We ran DFT-r2SCAN on YScGe2O7 (C2, no. 5) (-0.8% biaxial strain in the (001) plane) (remark: without LO-TO splitting) and found that its highest optical phonon frequency at Γ is 923 cm⁻¹.
When CaHg2ZnS4 (P3m1, no. 156) is calculated with DFT-r2SCAN (remark: without LO-TO splitting), the highest optical phonon frequency at Γ is 330 cm⁻¹.
When LaH2I (P-3m1, no. 164) (+5.4% shear strain between [11-20] and [0001]) is calculated with DFT (LDA) (remark: without LO-TO splitting), the highest optical phonon frequency at Γ is 1070 cm⁻¹.
We ran DFT-HSE06 on NbRuCo2 (P4/mmm, no. 123) (+1.5% shear strain between [001] and [110]) (remark: without LO-TO splitting) and found that its highest optical phonon frequency at Γ is 258 cm⁻¹.
When Bi2O2Se (Immm) is calculated with vdW-DF3-opt2 (remark: without LO-TO splitting), the highest optical phonon frequency at Γ is 337 cm⁻¹.
When Zr4InSiC2 (P-6m2) is calculated with DFT-PBEsol (remark: without LO-TO splitting), the highest optical phonon frequency at Γ is 573 cm⁻¹.
When CoNiCuSn2 (P3m1) (on the lattice of CoNiCuAl2) is calculated with DFT-r2SCAN (remark: without LO-TO splitting), the highest optical phonon frequency at Γ is 370 cm⁻¹.
We ran r2SCAN+D3(BJ) on H3SBr (R3m, no. 160) (+3% uniaxial strain along [1-100], other dimensions held) (remark: doubtful: it relaxed to a cell whose proportions differ from the given one's by over 8%; without LO-TO splitting) and found that its highest optical phonon frequency at Γ is 2177 cm⁻¹.
When Mo2RhCo (Pmmm) is calculated with DFT-PBEsol (remark: without LO-TO splitting), the highest optical phonon frequency at Γ is 243 cm⁻¹.
We ran DFT-r2SCAN on TiPtCu4 (F-43m, no. 216) (+4.5% shear strain between [110] and [001]) (remark: without LO-TO splitting) and found that its highest optical phonon frequency at Γ is 390 cm⁻¹.
When NaSr2LaSe4 (P2/m) (on the lattice of NaSr2LaS4) is calculated with DFT-r2SCAN (remark: without LO-TO splitting), the highest optical phonon frequency at Γ is 210 cm⁻¹.
We ran DFT-HSE06 on Au2SnSb (R-3m, no. 166) (+0.75% biaxial strain in the (11-20) plane) (remark: without LO-TO splitting) and found that its highest optical phonon frequency at Γ is 118 cm⁻¹.
When Ti2CSi (P63/mmc) (+1% biaxial strain in the (0001) plane) is calculated with HISS (remark: without LO-TO splitting), the highest optical phonon frequency at Γ is 655 cm⁻¹.
When Cu2HgTiSe2Te2 (Fmm2, no. 42) is calculated with DFT-PBEsol (remark: without LO-TO splitting), the highest optical phonon frequency at Γ is 313 cm⁻¹.
When TaNiCu4 (F-43m, no. 216) (on the lattice of TaPtCu4) is calculated with DFT-r2SCAN (remark: without LO-TO splitting), the highest optical phonon frequency at Γ is 385 cm⁻¹.
We ran DFT-PBEsol on CoAu2AgIn (P3m1, no. 156) (remark: without LO-TO splitting) and found that its highest optical phonon frequency at Γ is 217 cm⁻¹.
When AlSb (P42/mnm) (-1% uniaxial strain along [110]) is calculated with DFT-r2SCAN (remark: without LO-TO splitting), the highest optical phonon frequency at Γ is 334 cm⁻¹. Experiment gives unstrained AlSb (F-43m) a highest zone-centre phonon of 319 cm⁻¹ (infrared reststrahlen reflectivity).
When L12 Ni3Ge (Pm-3m) (+0.8% uniaxial strain along [111]) is calculated with PET-OMat-S (machine-learned potential) (remark: without LO-TO splitting), the highest optical phonon frequency at Γ is 287 cm⁻¹.
When Sc3Zn2Ga (P-3m1, no. 164) (-0.8% biaxial strain in the (0001) plane) is calculated with DFT-HSE06 (remark: without LO-TO splitting), the highest optical phonon frequency at Γ is 242 cm⁻¹.
When Ta3Pd (Pm-3n) is calculated with DFT-HSE06 (remark: without LO-TO splitting), the highest optical phonon frequency at Γ is 267 cm⁻¹.
We ran DFT (LDA) on La2Rh (Fm-3m, no. 225) (remark: without LO-TO splitting) and found that its highest optical phonon frequency at Γ is 109 cm⁻¹.
We ran r2SCAN+rVV10 on SnC2N2Se2 (P-1, no. 2) (remark: without LO-TO splitting) and found that its highest optical phonon frequency at Γ is 2137 cm⁻¹.
We ran DFT-r2SCAN on InGaB2P3Sb (Cm, no. 8) (remark: without LO-TO splitting) and found that its highest optical phonon frequency at Γ is 677 cm⁻¹.
We ran DFT-r2SCAN on V3Al (P4/mmm, no. 123) (-2.4% biaxial strain in the (100) plane, other dimensions held) (remark: without LO-TO splitting) and found that its highest optical phonon frequency at Γ is 366 cm⁻¹.
When K2AuH5 (I4mm) is calculated with PBEsol+D3 (remark: without LO-TO splitting), the highest optical phonon frequency at Γ is 2023 cm⁻¹.
When Y4AgAl3 (I4/mmm, no. 139) is calculated with DFT-PBEsol (remark: without LO-TO splitting), the highest optical phonon frequency at Γ is 266 cm⁻¹.
We ran DFT-HSE06 on KNaSnF6 (P312) (remark: without LO-TO splitting) and found that its highest optical phonon frequency at Γ is 566 cm⁻¹.
When In2Al3P2Sb3 (R3m, no. 160) (on the lattice of In2Al3As2Sb3) is calculated with PET-OMat-S (machine-learned potential) (remark: without LO-TO splitting), the highest optical phonon frequency at Γ is 392 cm⁻¹.
We ran r2SCAN+D4 on ZnIn3AsS4 (P1) (remark: without LO-TO splitting) and found that its highest optical phonon frequency at Γ is 325 cm⁻¹.
We ran DFT-PBEsol on CaZnLaAg (P4mm, no. 99) (remark: without LO-TO splitting) and found that its highest optical phonon frequency at Γ is 167 cm⁻¹.
We ran SevenNet-l3i5 (machine-learned potential) on cubic BN (remark: without LO-TO splitting) and found that its highest optical phonon frequency at Γ is 801 cm⁻¹. Experimentally, it has a highest zone-centre phonon of 1055 cm⁻¹ (zinc blende, UV Raman).
We ran DFT-r2SCAN on SiO2 (P21/c) (-1.6% biaxial strain in the (001) plane) (remark: without LO-TO splitting) and found that its highest optical phonon frequency at Γ is 1213 cm⁻¹. As measured, unstrained SiO2 (rutile (stishovite), P42/mnm) has a highest zone-centre phonon of 967 cm⁻¹ (Raman scattering).